crystal & space group & case & theory & remark & result & measured \\
\hline
WMoS3Se & - & sheet, +2% uniaxial strain in its plane, at right angles to a shortest lattice vector & GFN1-xTB (tight binding) & - & electron band mass 0.48 m_e & - \\
PuPt2 & Fd-3m & - & HSE06 & - & net magnetic moment μ 1.73 μB per atom & - \\
CsOsBr6 & R-3m & under 1 GPa pressure & PBEsol & doubtful: two programs disagree under PBEsol & net magnetic moment μ 0.37 μB per atom & - \\
ordered Mg0.5Zn0.5Se & P4/mmm & - & SevenNet-0 (machine-learned potential) & - & Voigt–Reuss–Hill shear modulus 31.88 GPa; Hill Young's modulus EH 82.60 GPa; second-order elastic constant C11 111.5 GPa; second-order elastic constant C12 39.38 GPa; second-order elastic constant C13 50.44 GPa; second-order elastic constant C33 102.7 GPa & - \\
rutile RuO2 & - & sheared by +6.75% between the [100] and [001] axes & TPSS & - & reflectance (589 nm) 41.09 %; index of refraction n for 589 nm light 0.659; extinction coefficient at 589 nm 1.313; index of refraction n for 193 nm light 2.177; extinction coefficient at 193 nm 1.244 & - \\
ZrTiGe2O8 & I-4 & (001) biaxial strain, ε = +2.4% & r2SCAN & - & reciprocal of the direction-averaged inverse hole effective mass 0.997 m_e; total energy per atom referenced to zero strain 16.76 meV atom⁻¹; avg. in-plane stress (+ = tension) 10.87 GPa & - \\
Ti9O17 & P-1 & +1% biaxial strain in the (010) plane & HSE06 & - & average volume per atom 10.5 A^3/atom & unstrained Ti9O17 (P-1): volume 10.53 Å³/atom (diffraction) \\
MnGeS4 & C2/m & - & rVV10 & - & bulk modulus 45 GPa & - \\
RbNaPb2P2 & P3m1 & - & PBEsol & - & second-order elastic constant C13 15.73 GPa; second-order elastic constant C33 29.35 GPa; second-order elastic constant C44 12.52 GPa; ν_VRH 0.257; longitudinal sound speed in the polycrystalline material 2.835 km/s; transverse wave speed cT in a polycrystalline solid 1.621 km/s & - \\
Ru6Cu2IrCo6 & Cm & uniaxially strained by +1.6% along [001], zero transverse strain & PBEsol & not the ground state & theoretical band gap 0.00 eV & - \\
CS2 & Pnma & under 0.5 GPa pressure & HSE06+D3 & - & lattice parameter a 8.718 Å; b lattice parameter 6.595 Å; lattice parameter c 5.611 Å; density 1.568 g/cc; avg. NN distance rNN 1.541 Å; shortest S nearest-neighbour distance 1.541 Å & CS2 (phase not stated) at ambient pressure: density 1.5539 g/cm³ (157.5 K) \\
tetragonal CaTiO3 & I4/mcm & uniaxial strain ∥ [110]: +1.5% & HSE06 & without LO-TO splitting & top zone-centre optical mode 859 cm⁻¹ & - \\
CrTi5MoN7 & R3m & lattice fixed to that of CrTi5HfN7 & PBEsol & - & avg. NN distance rNN 2.101 Å; mean distance d_avg of the 6 nearest atoms from the Mo site 2.164 Å & - \\
RuGaF6 & R-3 & - & SevenNet-l3i5 (machine-learned potential) & - & Voigt–Reuss–Hill shear modulus 30.68 GPa; Hill Young's modulus EH 72.26 GPa; second-order elastic constant C11 67.60 GPa; second-order elastic constant C12 0.26 GPa; second-order elastic constant C13 34.57 GPa; second-order elastic constant C33 92.81 GPa & - \\
In2ZnSiO4 & C2/m & (001) biaxial strain, ε = +4.5% & PET-MAD-S 1.6 (machine-learned potential) & - & total energy per atom referenced to zero strain 45.50 meV atom⁻¹; avg. in-plane stress (+ = tension) 12.10 GPa & - \\
InB3N4 & Amm2 & - & optB88-vdW & - & electron band mass 0.31 m_e & - \\
Fe3Pt4In & Pmmm & - & PBEsol & - & average volume per atom 14.4 A^3/atom & - \\
1T-TiSe2 & P-3m1 & - & r2SCAN+D3(BJ) & - & N(E) within ~0.2 eV of EF 0.222 states/eV per atom; avg. Fermi velocity vF 3.231 10⁵ m/s & - \\
TaNiGe & Imm2 & - & SevenNet-0 (machine-learned potential) & - & average volume per atom 14.5 A^3/atom & - \\
TiAl3-type Pd3In & - & uniaxially strained by +3% along [100], zero transverse strain & r2SCAN & - & avg. NN distance rNN 2.793 Å; shortest Pd nearest-neighbour distance 2.789 Å; longest Pd bond length in the first coordination shell 2.962 Å & - \\
TiRhCo2 & P4/mmm & - & PBEsol & - & bulk modulus 246 GPa & - \\
HfCo6Sn & P4/mmm & - & vdW-DF2 & doubtful: it includes the strain energy of another functional's geometry & E_form 0.19 eV atom⁻¹ & - \\
CrNi6Al & P4/mmm & - & MACE-MPA-0 (machine-learned potential) & - & average volume per atom 11.2 A^3/atom & - \\
La2N3 & P-3m1 & - & PBEsol & - & N(E) within ~0.2 eV of EF 1.342 states/eV per atom & - \\
Sr4TaVN2O6 & Amm2 & - & PBEsol & - & threshold energy for strong absorption (10 per micrometer) 2.408 eV; reflectance (589 nm) 24.03 %; index of refraction n for 589 nm light 2.895; extinction coefficient at 589 nm 0.265; index of refraction n for 193 nm light 2.008; extinction coefficient at 193 nm 1.147 & - \\
NiVO4 & Imma & (001) biaxial strain, ε = +1.2% & PBEsol+DMFT & - & max. long-lived d moment (PM state) 0.924 μB; maximum instantaneous local moment of a d shell 1.424 μB; quasiparticle mass enhancement 4.008 & - \\
ordered Mo3Sn0.5Ge0.5 & P4/mmm & - & PET-MAD-S 1.6 (machine-learned potential) & - & lowest ω_opt(Γ) (< 0 if imaginary) 68.73 cm⁻¹ & - \\
In2Se3S2 & Cm & - & PBEsol & - & E_form -0.34 eV atom⁻¹ & - \\
C3H3N7S3 & P-1 & - & LDA & doubtful & reciprocal of the direction-averaged inverse hole effective mass 4.756 m_e & - \\
1T-NbSe2 & - & uniaxial strain ∥ [1-100]: -2.4% & r2SCAN+D3(BJ) & - & N(E) within ~0.2 eV of EF 0.552 states/eV per atom; avg. Fermi velocity vF 4.857 10⁵ m/s; total energy per atom referenced to zero strain 4.875 meV atom⁻¹; uniaxial stress (tension positive) -3.123 GPa & - \\
AgCd2AlSe4 & Cm & +3% uniaxial strain along [100] & MN12-SX & - & theoretical minimum direct band gap 1.137 eV & - \\
C5H10N2O6 & P21 & under 4 GPa pressure & HSE06+D3(BJ) & doubtful: the cell isn't fully relaxed & average volume per atom 7.6 A^3/atom & C5H10N2O6 (P21) at ambient pressure: volume 9.01 Å³/atom (80 K, diffraction) \\